We ran HSE on rhombohedral LaAlO3 in R-3c and found that its calculated smallest direct gap is 5.327 eV. In experiments on it, the band gap is 5.6 eV (perovskite). When GaPS2TeSe in P1 (on the lattice of AlPS2TeSe) is calculated with B3LYP, the calculated smallest direct gap is 2.971 eV. We ran r2SCAN+D3(BJ)-ATM on LiGaSTe in Cc and found that its calculated smallest direct gap is 2.590 eV. We ran DD-RSH-CAM on B3P2Sb in Imm2 (+1.2% [100] uniaxial strain) and found that its calculated smallest direct gap is 1.425 eV. When In2GeBr2I2 in C2/m (on the lattice of In2SnBr2I2) is calculated with GGA-PBEsol, the calculated smallest direct gap is 1.269 eV. We ran B3LYP on CTe2 in Pa-3 (at p = 3 GPa) and found that its calculated smallest direct gap is 1.766 eV. When Cs2TiSe3 in Cmcm is calculated with HSE, the calculated smallest direct gap is 1.855 eV. We ran GGA-PBEsol on n = 3 Ruddlesden–Popper Sr4Ti3O10 (biaxially strained by +0.8% in the (110) plane) and found that its calculated smallest direct gap is 2.131 eV. When KNa2TlBrCl3 in Pm (biaxially strained by -1.5% in the (001) plane) is calculated with r²SCAN, the calculated smallest direct gap is 4.145 eV. We ran r2SCAN+D3(BJ) on BSe in R-3m (biaxially strained by -0.8% in the (0001) plane) (remark: doubtful: the cell may not be fully relaxed) and found that its calculated smallest direct gap is 3.355 eV. We ran MN15 on NaCaAs in F-43m and found that its calculated smallest direct gap is 3.297 eV. When Ag2GeS3 in Cc (biaxially strained by +1% in the (010) plane) is calculated with HSE, the calculated smallest direct gap is 1.528 eV, the energy relative to the unstrained cell is 1.000 meV/atom and the mean in-plane stress, positive in tension is 0.744 GPa. As measured, unstrained Ag2GeS3 (Cmc21) has a smallest direct gap of 2.13 eV (powder, UV-vis diffuse reflectance). We ran HISS on Sc4SSeTe4 in Pm and found that its calculated smallest direct gap is 1.643 eV. We ran PBE0 on Fr2AuScBr2Cl4 in I4/mmm and found that its calculated smallest direct gap is 4.710 eV. When Ga3Al3P2Sb4 in P3m1 (fixed Ga3Al3P2As4 cell) is calculated with HSE (remark: doubtful), the calculated smallest direct gap is 0.308 eV. We ran GLLB-SC on HP3-SiS2 (biaxially strained by +1.6% in the (100) plane) and found that its calculated smallest direct gap is 5.539 eV. We ran HSE on Be4SeO7 in F-43m and found that its calculated smallest direct gap is 1.992 eV. When MgAg2GeSe4 in I-42m (fixed MgAg2SnSe4 cell) is calculated with LAK, the calculated smallest direct gap is 0.759 eV. When In2Al3P4As in R3m (fixed In2Ga3P4As cell) is calculated with HSE12s, the calculated smallest direct gap is 1.828 eV. When Cu2GaAlO4 in P-3m1 (at p = 12 GPa) is calculated with HSEsol, the calculated smallest direct gap is 3.740 eV. When BeCdO2 in I-42d (at p = 3 GPa) is calculated with HSE, the calculated smallest direct gap is 3.061 eV. When ScCoH6 in R-3m is calculated with BLYP, the calculated smallest direct gap is 1.121 eV. When Ag2AlBS4 in I-4 (biaxially strained by +0.75% in the (001) plane) is calculated with optB88-vdW, the calculated smallest direct gap is 2.204 eV. We ran HSE06+D3(BJ) on LiHgBr3 in C2/m (biaxially strained by -0.5% in the (001) plane) and found that its calculated smallest direct gap is 3.030 eV, its energy relative to the unstrained cell is 0.129 meV/atom and its mean in-plane stress, positive in tension is -0.152 GPa.